DFT results

BiLiCa (P63/mmc) by r2SCAN+SOC => heat of formation -0.91 eV atom⁻¹
In2Al5P3As4 (R3m), at 3 GPa by r²SCAN => volume per atom 22.5 Å³ per atom
ordered Mg0.5Zn0.5S (P3m1) by PBEsol+D3(BJ) => volume per atom 20.3 Å³ per atom
VSn2Se5Te (P3m1) by r2SCAN+rVV10 => heat of formation -0.45 eV atom⁻¹
UCsF6 (R-3) by LDA+U (remark: doubtful) => bulk modulus 22 GPa
TaK2Br6 (Fm-3m) by MACE-MPA-0 (machine-learned potential) => longitudinal wave velocity of the polycrystalline aggregate 1.903 km s⁻¹, transverse sound velocity v_t of the polycrystalline aggregate 0.972 km s⁻¹, θ_D from the mean sound velocity 99.72 K
Nb2Mg4O9 (P3) by r²SCAN => heat of formation -2.96 eV atom⁻¹; vs expt.: Nb2Mg4O9 (P-3c1): formation enthalpy = -4424 kJ/mol (powder, DSC heat of reaction of MgO with Nb2O5)
Ga3Pt4HfSr2 (P-4m2) by PBEsol => volume per atom 19.8 Å³ per atom
La6Bi3PTe2 (C2/m) by r²SCAN => ρ_calc 7.017 g cm⁻³, mean nearest-neighbour (NN) spacing 3.168 Å, unit cell dimension a 20.02 Å, lattice parameter b 4.593 Å, cell length c 9.223 Å, conventional-cell β 102.9 degrees
Ir2SrSi2 (I4/mmm) by HSEsol => average DOS within approximately ±0.2 eV of the Fermi level 0.203 states/eV per atom
Ga2Co4FeMn (P4/mmm) by PBEsol => bulk modulus 219 GPa
Ga2Rh4VMg (P4/mmm) by PBEsol => magnetization M 0.09 μ_B/atom